Calculated properties

We ran GGA-PBE on ordered Zr0.5Ti0.5C (P4/mmm) and found that its near-Fermi-level density of states (DOS, window half-width ≈ 0.4 eV) is 0.169 states/eV per atom and its enthalpy of mixing ΔH_mix from the Fm-3m end members ZrC and TiC is 94.63 meV/atom.
We ran GGA-PBE on AuMo3 (Fm-3m) and found that its near-Fermi-level density of states (DOS, window half-width ≈ 0.4 eV) is 1.194 states/eV per atom.
We ran GGA-PBEsol on V3Nb (Fm-3m) and found that its near-Fermi-level density of states (DOS, window half-width ≈ 0.4 eV) is 1.558 states/eV per atom, its modulus of rigidity (Hill average) is 29.06 GPa, its E_Hill is 82.94 GPa, its ω_max(Γ) of the simulation cell is 254.9 cm-1, its enthalpy of mixing ΔH_mix with respect to pure Im-3m vanadium and Im-3m niobium is 54.77 meV/atom and its Poisson's ratio from the Hill-averaged bulk and shear moduli is 0.427.
When body-centered cubic W is calculated with GGA-PBEsol, the near-Fermi-level density of states (DOS, window half-width ≈ 0.4 eV) is 0.474 states/eV per atom, the direction-averaged Drude plasma frequency is 7.790 eV and the mean ρ0 × λ over crystal directions is 7.885 10⁻¹⁶ Ω m². In the lab, it shows a plasma energy of 6.41 eV (Drude fit by eye to infrared optical constants). In the lab, W (Im-3m) shows a product of resistivity and mean free path of 10.1 10⁻¹⁶ Ω m² (film, by Fuchs' model, Fuchs-Sondheimer fit of resistivity against thickness).
When B2 AlIr is calculated with r²SCAN (remark: doubtful), the near-Fermi-level density of states (DOS, window half-width ≈ 0.4 eV) is 0.230 states/eV per atom.
When Zr2HfB6 (R-3m) is calculated with GGA-PBE, the near-Fermi-level density of states (DOS, window half-width ≈ 0.4 eV) is 0.093 states/eV per atom and the enthalpy of mixing ΔH_mix from the P6/mmm end members HfB2 and ZrB2 is -0.050 meV/atom.
We ran GGA-PBE on L12 Cu3Al and found that its near-Fermi-level density of states (DOS, window half-width ≈ 0.4 eV) is 0.305 states/eV per atom and its enthalpy of mixing ΔH_mix with respect to pure Fm-3m copper and Fm-3m aluminum is -181.6 meV/atom.
We ran GGA-PBE on α-MoB2 and found that its near-Fermi-level density of states (DOS, window half-width ≈ 0.4 eV) is 0.491 states/eV per atom.
When Rh (Fm-3m) is calculated with revPBE, the near-Fermi-level density of states (DOS, window half-width ≈ 0.4 eV) is 1.364 states/eV per atom.
We ran PW91 on Ti3LuN4 (Pm-3m) and found that its near-Fermi-level density of states (DOS, window half-width ≈ 0.4 eV) is 0.382 states/eV per atom.
We ran GGA-PBE on AlB2-type YB2 (P6/mmm) and found that its near-Fermi-level density of states (DOS, window half-width ≈ 0.4 eV) is 0.328 states/eV per atom.
We ran TPSS on tetragonal HfH2 and found that its near-Fermi-level density of states (DOS, window half-width ≈ 0.4 eV) is 0.181 states/eV per atom.
When Al3Ir2Co (P-3m1) is calculated with GGA-PBEsol (remark: doubtful), the near-Fermi-level density of states (DOS, window half-width ≈ 0.4 eV) is 0.338 states/eV per atom.
When RhAg3 (Pm-3m) is calculated with SCAN, the near-Fermi-level density of states (DOS, window half-width ≈ 0.4 eV) is 0.701 states/eV per atom and the enthalpy of mixing ΔH_mix with respect to pure Fm-3m rhodium and Fm-3m silver is 246.6 meV/atom.
When rock-salt HfN is calculated with r²SCAN, the near-Fermi-level density of states (DOS, window half-width ≈ 0.4 eV) is 0.293 states/eV per atom.
We ran GGA-PBEsol on body-centered cubic Ta and found that its near-Fermi-level density of states (DOS, window half-width ≈ 0.4 eV) is 1.273 states/eV per atom, its modulus of rigidity (Hill average) is 68.47 GPa, its E_Hill is 185.2 GPa, its elastic modulus C11 is 286.5 GPa, its elastic modulus C12 is 171.1 GPa and its elastic modulus C44 is 76.74 GPa. Measurements on Ta (Im-3m) find a shear modulus of 70 GPa, a Young's modulus of 189 GPa (bcc), a C11 of 267 GPa (single crystal, 300 K), a C12 of 160.8 GPa (single crystal, 300 K) and a C44 of 81.82 GPa (single crystal, 300 K).
When hcp Mg is calculated with GGA-PBEsol, the near-Fermi-level density of states (DOS, window half-width ≈ 0.4 eV) is 0.388 states/eV per atom, the elastic modulus C13 is 24.13 GPa and the ω_max(Γ) of the simulation cell is 255.7 cm-1. In experiments on it, the C13 is 20.8 GPa (single crystal).
When AlB2-type ZrB2 is calculated with r²SCAN, the near-Fermi-level density of states (DOS, window half-width ≈ 0.4 eV) is 0.090 states/eV per atom.
We ran r²SCAN on ZnAlLi2 (F-43m) (1 + 1 superlattice) and found that its near-Fermi-level density of states (DOS, window half-width ≈ 0.4 eV) is 0.227 states/eV per atom, its modulus of rigidity (Hill average) is 41.94 GPa, its E_Hill is 98.00 GPa, its ω_max(Γ) of the simulation cell is 406.4 cm-1, its direction-averaged Drude plasma frequency is 7.250 eV and its mean ρ0 × λ over crystal directions is 10.67 10⁻¹⁶ Ω m².
We ran r²SCAN on fcc Sr and found that its near-Fermi-level density of states (DOS, window half-width ≈ 0.4 eV) is 1.210 states/eV per atom.
We ran PW91 on Cu3Ir (Pm-3m) and found that its near-Fermi-level density of states (DOS, window half-width ≈ 0.4 eV) is 0.761 states/eV per atom, its ω_max(Γ) of the simulation cell is 251.8 cm-1 and its enthalpy of mixing ΔH_mix with respect to pure Fm-3m iridium and Fm-3m copper is 129.9 meV/atom.
When fcc Pd is calculated with GGA-PBEsol (remark: doubtful: the average over energy may be far from the value at the Fermi level itself, and can even change the other way), the near-Fermi-level density of states (DOS, window half-width ≈ 0.4 eV) is 1.633 states/eV per atom.
We ran LDA on WSTe (F-43m) (on the lattice of ReSTe) and found that its near-Fermi-level density of states (DOS, window half-width ≈ 0.4 eV) is 0.599 states/eV per atom.
When ordered Hf0.5Ti0.5N (P4/mmm) (1 + 1 superlattice) is calculated with GGA-PBEsol, the near-Fermi-level density of states (DOS, window half-width ≈ 0.4 eV) is 0.401 states/eV per atom, the direction-averaged Drude plasma frequency is 7.970 eV, the Drude plasma frequency for light polarized in the basal plane is 7.973 eV, the free-carrier plasma energy in the c direction is 7.965 eV, the mean ρ0 × λ over crystal directions is 6.263 10⁻¹⁶ Ω m² and the product of resistivity and electron mean free path in the ab plane is 6.281 10⁻¹⁶ Ω m².